Compound & Space group & System & Theory & Remark & Work function φ [eV] & lab value \\
\hline
TiMo(010) slab & #65 & film 9.3 angstroms in thickness & GGA-PBE & - & 4.59 & - \\
GeSiCSn & P3m1 & (11-20) surface, 5.6 Å film & RPBE & - & 4.77 & - \\
alpha-Ti(11$\bar{2}$0) slab & #194 & film 7.3 angstroms in thickness & LDA & - & 3.23 & Ti (P63/mmc): work function = 4.3 eV (typical literature value) \\
WMo & - & (010) film, about 9 Å thick ({110} on the underlying cubic axes) & SCAN & - & 4.80 & - \\
YSc2In2N5 & C2/m & (100) surface, 4.7 Å film & GGA-PBE & - & 4.69 & - \\
CoFe & - & (010) thin film, approximately 12 Å thick, {110} in cubic notation, with molybdenum replacing the outermost iron & GGA-PBEsol & - & 4.67 & - \\
C54 TiSi2 & Fddd & (100) surface, 5.9 Å film & GGA-PBEsol & - & 4.03 & TiSi2 (Fddd): work function = 4 eV \\
NbSe$_2$ & #166 & atomically thin sheet, 2-layer slab & optB88-vdW & - & 5.20 & NbSe2 (P63/mmc): work function = 5.9 eV \\
Cr2TiS4 & C2/m & (001) surface, 5.3 Å film & r²SCAN+rVV10 & doubtful & 4.76 & - \\
Sr$_2$VO$_4$ & - & (001) thin film, thickness ~13 Å, Ca replacing the outermost Sr atoms & LDA & - & 2.46 & - \\
ZrTaS4 & - & neutral Zr vacancy in a sheet, 36-atom cell & GGA-PBEsol & - & 5.51 & - \\
Hf3S2Se2Te2 & - & sheet & GGA-PBEsol & - & 4.95 & - \\
gamma-Ni(001) slab & - & film 5.2 angstroms in thickness & GGA-PBE & - & 4.92 & work function = 5.22 eV ((001) face) \\
CSi$_3$(11$\bar{2}$0) slab & #160 & film 5.1 angstroms in thickness & GGA-PBEsol & - & 5.09 & - \\
HfSeTe & - & bismuth atom occupying a tellurium lattice site in a sheet, 1-in-12 replacement & RPBE & - & 4.57 & - \\
α′-Ag$_3$In(111) slab & #221 & film 7.3 angstroms in thickness & GGA-PBE & - & 4.30 & - \\
NiO(110) slab & #225 & film 8.7 angstroms in thickness & GGA-PBEsol & doubtful & 4.64 & NiO (Fm-3m): work function = 6.3 eV (photoemission spectroscopy) \\
ordered Hf$_{0.25}$Ti$_{0.75}$(100) slab & #44 & film 6.0 angstroms in thickness & revPBE & - & 2.46 & - \\
LiAlSi & P4/nmm & (001) surface, 13.2 Å film & RPBE+D3 & - & 2.84 & - \\
BaPtSb(11$\bar{2}$0) slab & #187 & film 4.5 angstroms in thickness & GGA-PBEsol & - & 3.56 & - \\
PdNi3Si4 & P21/m & (010) surface, 5.1 Å film & GGA-PBE & - & 4.55 & - \\
WSeTe & - & niobium atom occupying a tungsten lattice site in a sheet, 1-in-12 replacement & GGA-PBEsol & doubtful & 4.99 & - \\
CoAu$_3$Cu$_2$Sn$_6$(10$\bar{1}$0) slab & #164 & film 7.2 angstroms in thickness & vdW-DF-cx & - & 4.20 & - \\
ordered W$_{0.5}$Mo$_{0.5}$Si$_2$(010) slab & #65 & film 11.8 angstroms in thickness & AM05 & - & 4.36 & - \\